First-principles data

Task: estimate the DFT (PBEsol) result for MgIn2SiO6 (R3, rhombohedral).
Answer: V/N 10.4 Å^3/atom

Task: estimate the rVV10 result for HfZrPtSe6 (P3m1) (-0.5% biaxial strain in the (0001) plane).
Answer: V/N 24.5 Å^3/atom

Q: What does DFT (LDA) give for ordered GeS0.5Se0.25Te0.25 (Cm, monoclinic)?
A: The formation enthalpy is -0.22 eV atom⁻¹.

Q: What does DFT (r2SCAN) give for RbNaZnO2 (C2/c, monoclinic) (remark: without LO-TO splitting)?
A: The maximum zone-center phonon frequency (no LO-TO splitting) is 530 cm-1.

Q: What does DFT (r2SCAN) give for HfZrNiSi3 (Amm2)?
A: The computed band gap is 0.00 eV.

Task: estimate the DFT (r2SCAN) result for huanzalaite (MgWO4) (+2.25% shear strain between [100] and [010]).
Answer: low-frequency dielectric constant 13.3
In the lab, unstrained MgWO4 (P2/c) shows a static permittivity of 18 (298 K, eps11 component, 5-500 kHz).

Task: estimate the r²SCAN+D3(BJ)-ATM result for zinc-blende ZnSe (F-43m, cubic) (-1.5% uniaxial strain along [001]).
Answer: low-frequency dielectric constant 9.3
Experiment gives unstrained ZnSe (cubic, F-43m) a static permittivity of 9.1 (300 K).

Task: estimate the vdW-DF-cx result for MgZn6Se5Te2 (R3m, rhombohedral).
Answer: formation enthalpy -0.56 eV atom⁻¹

Q: What does PBEsol+D3 give for ordered MgS0.5Se0.5 (P-4m2, tetragonal)?
A: The computed band gap is 2.57 eV.

Task: estimate the DFT (PBEsol) result for AlLa2 (P4/mmm) (on the lattice of MgLa2).
Answer: DOS within ~0.2 eV of EF 1.096 states/eV per atom, free-carrier plasma energy averaged over all directions 3.004 eV, ωp (basal plane) 3.177 eV, Drude plasma energy ħω_p along the c axis 2.624 eV, ⟨ρλ⟩ (orientational average) 20.23 10⁻¹⁶ Ω m² and ρλ perpendicular to the c-axis 18.28 10⁻¹⁶ Ω m²

Task: estimate the DFT (PBEsol) result for TaGa3 (Fmmm, orthorhombic) (remark: doubtful: it relaxed to a cell whose proportions differ from the given one's by over 8%).
Answer: V/N 15.4 Å^3/atom
Experimentally, TaGa3 (I4/mmm) has a volume of 16.05 Å³/atom (diffraction).

Task: estimate the DFT (PBEsol) result for In4P2BiSb (P3m1, trigonal).
Answer: lowest zone-center optical phonon frequency (negative if imaginary) 21.09 cm-1

Task: estimate the DFT (r2SCAN) result for Ti2MnFePt4 (Cmmm, orthorhombic).
Answer: total magnetic moment per atom 0.84 μB/atom

Q: What does DFT (PBEsol) give for Hg2SiSe4 (I-4, tetragonal)?
A: The elastic constant C33 is 42.28 GPa, the elastic constant C44 is 20.87 GPa, the highest zone-center phonon frequency of the computed cell is 415.1 cm-1, the Poisson's ratio νH in the Hill approximation is 0.278, the aggregate compressional wave velocity VP is 2.932 km/s and the polycrystalline shear wave velocity is 1.627 km/s.

Task: estimate the DFT (PBEsol) result for GaN (P63/mmc, hexagonal).
Answer: formation enthalpy -0.04 eV atom⁻¹
As measured, GaN (P63mc) has a formation enthalpy of -160 kJ/mol, or -0.81 eV/atom (298 K, thermochemical tables).

Q: What does DFT (PBEsol) give for LuAlWO6 (P312, trigonal) (on the lattice of LaAlWO6)?
A: The computed smallest valence-to-conduction band gap at the same k-point is 3.095 eV.